[DFT (r2SCAN)] Ca2Sn (space group No. 189): mean atomic volume = 32 Å^3/atom
[DFT (PBE)] MnRuAl (space group No. 156): mean atomic volume = 13 Å^3/atom
[r²SCAN+U] Cs5Rb2Ni2F11 (space group No. 107): mean atomic volume = 20 Å^3/atom
[r²SCAN+U] ScWO4 (space group P21): mean atomic volume = 12 Å^3/atom
[DFT (r2SCAN)] Tm2YbCO2 (space group No. 164): mean atomic volume = 14 Å^3/atom
[r²SCAN+U] LiCoAlF6 (space group No. 149): mean atomic volume = 10 Å^3/atom
[r²SCAN+rVV10] Rb2MoS3 (space group No. 63): mean atomic volume = 28 Å^3/atom
[DFT (PBE)] BeB2 (space group No. 63): mean atomic volume = 8 Å^3/atom
[r²SCAN+U] BaFe2(AsO4)2 (space group No. 1): mean atomic volume = 13 Å^3/atom
[r²SCAN+U+rVV10] ZnMnWBr7 (space group No. 5): mean atomic volume = 30 Å^3/atom
[DFT (r2SCAN)] CsZrF5 (space group No. 74): mean atomic volume = 20 Å^3/atom
[r²SCAN+rVV10] VO (space group No. 59): mean atomic volume = 10 Å^3/atom; vs lab value: VO (Fm-3m): volume 8.74 Å³/atom (diffraction)
[r²SCAN+U+rVV10] LiMnGe2O6 (space group Pmna): mean atomic volume = 11 Å^3/atom
[r²SCAN+rVV10] LiCuAs (space group No. 129): mean atomic volume = 16 Å^3/atom
[DFT (r2SCAN)] AcThO2N (space group No. 156): mean atomic volume = 17 Å^3/atom
[rev-vdW-DF2] rhombohedral Sb2Te3 (space group R-3m): mean atomic volume = 33 Å^3/atom; vs lab value: volume 31.97 Å³/atom (302 K, diffraction)
[DFT (r2SCAN)] double perovskite Sr2NiTeO6 (space group No. 12): mean atomic volume = 12 Å^3/atom; vs lab value: volume 12.33 Å³/atom (diffraction)
[DFT (r2SCAN)] corundum-type Ti2O3: mean atomic volume = 10 Å^3/atom; vs lab value: volume 10.44 Å³/atom (diffraction)
[DFT (r2SCAN)] ThNiSi (space group No. 194): mean atomic volume = 19 Å^3/atom
[DFT (r2SCAN)] SrAc2O4 (space group No. 160): mean atomic volume = 19 Å^3/atom
[DFT (r2SCAN)] LaRhTe (space group No. 186): mean atomic volume = 25 Å^3/atom
[r²SCANh] Ag3Cu3Au2S4 (space group No. 166): mean atomic volume = 20 Å^3/atom
[r²SCAN+U] Cs2MnVF6 (space group No. 123): mean atomic volume = 16 Å^3/atom
[r²SCAN+rVV10] half-Heusler MnCuSb: mean atomic volume = 19 Å^3/atom
[DFT (PBE)] Cs2RuO2Cl4 (space group No. 139): mean atomic volume = 32 Å^3/atom
[DFT (r2SCAN)] Rb4BaS3 (space group No. 44), no spin: mean atomic volume = 42 Å^3/atom
[r²SCAN+rVV10] Ta3Co2B3Te (space group No. 12): mean atomic volume = 13 Å^3/atom
[r²SCAN+rVV10] Cu2ZnSnS4 (space group No. 82): mean atomic volume = 20 Å^3/atom; vs lab value: volume 20.02 Å³/atom (293 K, diffraction)
[DFT (r2SCAN)] K2CuP (space group No. 63): mean atomic volume = 26 Å^3/atom
[r²SCAN+D4] Cl2O4 (space group No. 62): mean atomic volume = 17 Å^3/atom
[r²SCAN+U+rVV10] MoICl6 (space group No. 12): mean atomic volume = 27 Å^3/atom
[PBE0] K2SnF6 (space group No. 225): mean atomic volume = 18 Å^3/atom